1. Fe2Co2Al in R-3m: r²SCAN density 7.34 g/cm³, energy above competing phases 40 meV/atom, cohesive energy 4.76 eV/atom, states at Fermi level 0.41 per eV per atom
2. Al1 P1 Se1 Zn1 in #160: r²SCAN bulk modulus 77 GPa
3. barium perchlorate in #70: evGW0 from r²SCAN least direct gap by evGW0 10.45 eV
4. K3 O8 V3 in #164: r²SCAN lowest optical vibration 63 cm⁻¹
5. Ba2CoSi2O7 in P-421m: r²SCAN+U, for one domain at 0 K size of the longitudinal piezoelectric coefficient d along c 0.0 pC/N
6. Al1 Cu1 Hg2 Te4 in #121, temperature: 300, grain: 50: r²SCAN+rVV10 lattice thermal conductivity in its best direction at 300 K by the Boltzmann equation in r2SCAN 1.67 W/(m K), mean lattice thermal conductivity with one isotope of each element at 300 K by the Boltzmann equation in r2SCAN 1.43 W/(m K), share of the heat-carrying phonons' scattering that is by four-phonon collisions at 300 K by the Boltzmann equation in r2SCAN 28.8 %, free path beyond which half of the heat is carried at 300 K by the Boltzmann equation in r2SCAN 15.1 nm, lattice thermal conductivity along a at 300 K by the Boltzmann equation in r2SCAN 1.67 W/(m K), lattice thermal conductivity along b at 300 K by the Boltzmann equation in r2SCAN 1.67 W/(m K)
7. Cu2 Mg1 Si1 Te4 in #121: HSEsol computed band gap 1.63 eV
8. O2 Sc2 Se1 in #194: r²SCAN lattice thermal conductivity along a at 300 K by the Boltzmann equation in r2SCAN 13.48 W/(m K), lattice thermal conductivity along b at 300 K by the Boltzmann equation in r2SCAN 13.48 W/(m K), lattice thermal conductivity along c at 300 K by the Boltzmann equation in r2SCAN 12.74 W/(m K), free path beyond which half of the heat is carried at 300 K by the Boltzmann equation in r2SCAN 26.3 nm, mean lattice thermal conductivity with one isotope of each element at 300 K by the Boltzmann equation in r2SCAN 13.66 W/(m K), share of the heat-carrying phonons' scattering that is by four-phonon collisions at 300 K by the Boltzmann equation in r2SCAN 4.1 %
9. Se5 Tl2 in #12: HSEsol volume 27.0 Å³/atom
10. Mg2CdTeSe2 in Cmc21: HSE06, on the structure from B3LYP, of the electrons alone, at long wavelengths refractive index in HSE06 2.251, birefringence in HSE06 0.026
11. D019 Fe₃Sn, temperature: 300: Boltzmann equation in r²SCAN (remark: without scattering by electrons or spins; metallic, and in good metals electrons carry most of the heat; the lattice part leaves out scattering by electrons, so may be too high) mean lattice thermal conductivity at 300 K by the Boltzmann equation in r2SCAN 2.36 W/(m K), lattice thermal conductivity in its worst direction at 300 K by the Boltzmann equation in r2SCAN 1.96 W/(m K), ratio of the best direction's lattice thermal conductivity to the worst's at 300 K by the Boltzmann equation in r2SCAN 1.60
12. Li2TaN2F in Pmmn: r²SCAN distance of the first peak above the first inflection 0.8 eV
13. Ba1 Cu2 Se2 in #62: derived from AMSET without the carriers' screening of phonons (r²SCAN's bands fitted to HSE06's, with spin-orbit coupling), and from the phonons' Boltzmann equation (r²SCAN+rVV10) peak figure of merit with holes at 900 K for the lattice scaled from 300 K 0.753
14. La4Ti3O12 in R-3: r²SCAN+rVV10 magnetic moment 0.00 μB/atom
15. MnPd3O6 in Cmmm: r²SCAN+U (remark: without scattering by spins) lattice thermal conductivity along a at 300 K by the Boltzmann equation in r2SCAN+U 23.05 W/(m K), lattice thermal conductivity along b at 300 K by the Boltzmann equation in r2SCAN+U 18.60 W/(m K), lattice thermal conductivity along c at 300 K by the Boltzmann equation in r2SCAN+U 28.54 W/(m K), lattice thermal conductivity in its best direction at 300 K by the Boltzmann equation in r2SCAN+U 28.54 W/(m K), mean lattice thermal conductivity with one isotope of each element at 300 K by the Boltzmann equation in r2SCAN+U 24.04 W/(m K)
16. Na2MnSnS4 in C2: r²SCAN+rVV10 shear modulus 15 GPa, Young's modulus 37 GPa
17. Cd5 O1 S4 in #119: strained cells' levels (r²SCAN, without spin-orbit coupling) electrons' deformation potential 3.4 eV
18. Sb2TeSe2 in R3m: r²SCAN+rVV10 formation energy -0.23 eV/atom
19. Mg6 S1 Se5(10-10) in #157: r²SCAN surface energy 0.52 J/m2
20. Bi1 Ga2 S4 in #126: r²SCAN volume 24.9 Å³/atom
21. 3R-MoS2 in R3m: HSE computed least direct gap 2.14 eV
22. Ca3AuSn3 in C2/m: r²SCAN bulk modulus 50 GPa
23. CaHf4N6 in Cmcm: r²SCAN lattice thermal conductivity along a at 300 K by the Boltzmann equation in r2SCAN 23.09 W/(m K), lattice thermal conductivity along b at 300 K by the Boltzmann equation in r2SCAN 10.27 W/(m K), lattice thermal conductivity along c at 300 K by the Boltzmann equation in r2SCAN 6.86 W/(m K), free path beyond which half of the heat is carried at 300 K by the Boltzmann equation in r2SCAN 32.9 nm, mean lattice thermal conductivity with one isotope of each element at 300 K by the Boltzmann equation in r2SCAN 13.59 W/(m K), share of the heat-carrying phonons' scattering that is by four-phonon collisions at 300 K by the Boltzmann equation in r2SCAN 5.8 %
24. O1 Sc2 Se2 in #12: r²SCAN formation energy -2.56 eV/atom
25. chalcopyrite zinc silicon diphosphide in #122, temperature: 300, grain: 1: r²SCAN+rVV10 lattice thermal conductivity in its best direction at 300 K by the Boltzmann equation in r2SCAN 28.80 W/(m K), mean lattice thermal conductivity with one isotope of each element at 300 K by the Boltzmann equation in r2SCAN 29.80 W/(m K), share of the heat-carrying phonons' scattering that is by four-phonon collisions at 300 K by the Boltzmann equation in r2SCAN 6.0 %, free path beyond which half of the heat is carried at 300 K by the Boltzmann equation in r2SCAN 528.8 nm, lattice thermal conductivity along a at 300 K by the Boltzmann equation in r2SCAN 28.80 W/(m K), lattice thermal conductivity along b at 300 K by the Boltzmann equation in r2SCAN 28.80 W/(m K)
26. olivine dimagnesium silicate: r²SCAN computed band gap 5.69 eV [experimental value: band gap = 8.7 eV (forsterite, 300 K, normal-incidence specular reflectance)]
27. Mg2 Mn1 O5 Ti1 in #46: r²SCAN+U lowest optical vibration -132 cm⁻¹
28. Cu3SbS3 in P212121: r²SCAN+rVV10 formation energy -0.27 eV/atom [experimental value: Cu3SbS3 (P21/c): formation enthalpy = -219 kJ/mol (powder, 298 K, EMF with a Cu+ solid electrolyte)]
29. Sc3ZrCu2 in P4/mmm: r²SCAN bulk modulus 83 GPa
30. Cs2 Cu1 Nb1 Te4 in #70: HSE computed band gap 1.39 eV
31. B5 Fe12 Si1 in #71: r²SCAN formation energy -0.15 eV/atom
32. Ag1 In1 Te3 Zn1 in #20: HSE computed band gap 1.27 eV